Simulation summary

* orthorhombic CaGeO3 perovskite: optB86b-vdW calculated widest gap in the density of states around EF 2.356 eV, calculated HOMO-LUMO energy gap ΔEHL 2.356 eV
* UCoP2 (P4/nmm): MACE-MPA-0 (machine-learned potential) average volume per atom 15.8 Å^3/atom
* Sn3Si7 (Imm2), V_Sn^0 (site 1 of 3), simulation box of 30 atoms: DFT-PBEsol density of states within about 0.4 eV of the Fermi energy 0.150 states/eV per atom
* Sn2Si7C (R3m): hybrid DFT (HSE06) density of states within about 0.4 eV of the Fermi energy 0.070 states/eV per atom
* BaAg5Ga2 (Immm), (010) facet, 11.3-Å-thick slab: WC (remark: doubtful) density of states within about 0.2 eV of the Fermi energy 0.526 states/eV per atom
* BaSi2 (R-3m), Sr substituting for Ba, 1 in 8: mBEEF substitution energy E_sub -0.04 eV
* Ti4InGeC2 (P-6m2), (11-20) facet, 7.7-Å-thick slab: DFT (r2SCAN) calculated bandgap 0.00 eV
* YNi2In (P63/mmc): DFT (r2SCAN) unit cell dimension a 4.365 Å, c-axis lattice parameter 8.538 Å
* Sn3PtS5Se3 (Pm), Cl_S (site 1 of 5), 1-in-10 replacement: optB88-vdW (remark: doubtful: it includes the strain energy of another functional's geometry) substitution energy E_sub -0.49 eV
* Na2TeI6 (R-3): rVV10 (remark: doubtful) effective mass of electrons 1.74 m_e
* KLi2As (R-3m), (11-20) facet, 11.0-Å-thick slab: hybrid DFT (HSE06) E_surf 0.67 J m-2
* Ag3AsS4 (Pmn21), Sb_Ag (site 1 of 2), 1-in-12 replacement: DFT-PBEsol calculated widest gap in the density of states around EF 0.733 eV, calculated HOMO-LUMO energy gap ΔEHL 0.733 eV
* MgHfNiCu (F-43m), (110) facet, 8.8-Å-thick slab: SG4 electron work function 3.83 eV
* Sn2SSe3 (Pmn21), two-dimensional (2D) nanosheet, 2-layer stack: HSEsol (remark: doubtful) electron affinity (EA) 5.14 eV
* V4AuAlC2 (P-6m2), (11-20) facet, 7.2-Å-thick slab: DFT-PBEsol calculated bandgap 0.00 eV
* Ba4Te3Se (Im-3m): DFT-PBEsol aggregate shear-wave velocity VS 1.767 km/s, Debye temperature (elastic) 179.9 K
* HfSnS3Te (P3m1), As_S (site 2 of 3), 1-in-12 replacement: rVV10 density of states within about 0.4 eV of the Fermi energy 0.354 states/eV per atom
* MgTa2N4 (Cmcm): DFT (r2SCAN) unit cell dimension a 3.016 Å, lattice parameter b 9.893 Å, c-axis lattice parameter 10.42 Å
* Ta2W3S8Se2 (Cm), two-dimensional (2D) nanosheet, 1-layer: PET-MAD-S 1.6 (machine-learned potential) (remark: doubtful: it includes the strain energy of another functional's geometry) formation energy per atom -0.98 eV/atom
* Mg4GaSn (P4/mmm), (101) surface, 11.4 Å film: r²SCAN+D3(BJ)-ATM E_surf 0.73 J m-2
* MgCdSe2 (Cm), (010) facet, 6.4-Å-thick slab: DFT-PBEsol E_surf 0.45 J m-2
* Cu3Sn (Pm-3m), (311) facet, 10.3-Å-thick slab: hybrid DFT (HSE06) calculated bandgap 0.00 eV; vs experiment: bulk Cu3Sn (Cmcm): band gap 0 eV (metallic, no gap)
* GeSi2 (P63/mmc), V_Si^0 (next to 4 Si), Si-rich case, periodic cell with 36 atoms: DFT (LDA) (remark: doubtful: it includes the strain energy of another functional's geometry) defect formation enthalpy ΔHf 3.36 eV
* SrCa2Mg9 (R-3m), Sr_Mg^0 (site 2 of 3), 48 atoms per supercell, pure elements as reference: hybrid DFT (HSE06) (remark: doubtful: it includes the strain energy of another functional's geometry) defect formation enthalpy ΔHf 0.84 eV
* Mn2Ge (P63/mmc), (10-10) facet, 14.2-Å-thick slab: HISS density of states within about 0.2 eV of the Fermi energy 0.263 states/eV per atom, DOS spin polarization near EF -26.91 %, largest atomic spin magnetic moment 4.241 Bohr magnetons
* Li2TlAsI6, (11-20) film, about 11 Å thick (on the ordered crystal's own axes), with Cl for the outermost I: hybrid DFT (HSE06) (remark: doubtful: a label or description may not fit the structure that was computed) ionization potential 6.56 eV
* Li2Nb2Se3S (P3m1), Ti_Nb (next to 3 S and 3 Se), 1-in-8 replacement: DFT (r2SCAN) unit cell dimension a 3.493 Å, c-axis lattice parameter 13.34 Å, average distance from the dopant site to its 6 nearest neighbors 2.543 Å, ΔV_atom/V_atom 0.028 %
* Sc3AsTe3 (P21/m), (010) surface, 9.9 Å film: SevenNet-0 (machine-learned potential) E_surf 0.56 J m-2
* MnFe4Ni15 (P4/mmm): LDA (VWN) density of states within about 0.4 eV of the Fermi energy 0.940 states/eV per atom, DOS spin polarization near EF -40.96 %, largest atomic spin magnetic moment 3.151 Bohr magnetons
* Y3Pd2 (R-3): HISS density of states within about 0.4 eV of the Fermi energy 0.777 states/eV per atom
* SnPtO4 (C2/m), two-dimensional (2D) nanosheet, 3-layer stack: sX-LDA calculated smallest valence-to-conduction band gap at the same k-point 3.934 eV
* Zr3Pt3ZnAl2, (010) film, about 12 Å thick ({10-10} on the underlying hexagonal axes), with Ni for the outermost Pt: HISS+SOC density of states within about 0.2 eV of the Fermi energy 0.444 states/eV per atom